Simulation summary

tetragonal B2AsSb (space group P-4m2), (001) in-plane biaxial strain of -1.5% / PBEsol / lowest zone-center optical phonon frequency (negative if imaginary): 152.5 1/cm / directionally averaged lattice thermal conductivity κL at room temperature: 310.3 W m⁻¹ K⁻¹ / in-plane (⊥ c) lattice thermal conductivity at room temperature: 357.9 W m⁻¹ K⁻¹ / phonon thermal conductivity along the c-axis at room temperature: 215.0 W m⁻¹ K⁻¹ / directionally averaged lattice thermal conductivity at room temperature without isotope scattering: 398.5 W m⁻¹ K⁻¹
hexagonal diamond Si, under uniaxial strain of +1% in the [11-20] direction / PBEsol / K0: 92 GPa [lab value: unstrained Si (Fd-3m): bulk modulus = 98.8 GPa (isothermal)]
tetragonal AlBP2 (space group P-4m2), (110) in-plane biaxial strain of -1.5% / PBE / atomic volume: 15.7 Å³ per atom
cubic Li2AuIn (space group F-43m) / LDA / atomic volume: 15.9 Å³ per atom [lab value: volume = 16.90 Å³/atom (diffraction)]
LiBGeO4 (space group I-4) / PBEsol (remark: without LO-TO splitting) / highest-frequency Γ mode without LO–TO splitting: 924 1/cm
trigonal InGaAlP3 (space group P3m1) / GFN1-xTB (tight binding) / single-crystal elastic constant C44: 29.28 GPa / Voigt-Reuss-Hill Poisson ratio ν_VRH: 0.297 / HV (empirical estimate): 5.011 GPa / vL (polycrystal): 5.626 km/s / transverse acoustic velocity vT in polycrystalline form: 3.024 km/s / elastic-constant Debye temperature TD: 352.3 K
antifluorite Li2S (space group Fm-3m), (111) in-plane biaxial strain of +2.4% / GLLB-SC / hole effective mass mh* harmonically averaged over directions: 0.855 m_0
rock-salt MgSe (space group Fm-3m), +3.6% shear deformation between [110] and [001] / LDA / computed minimum direct band gap: 2.424 eV [lab value: unstrained MgSe (zincblende, F-43m): band gap = 4.0 eV]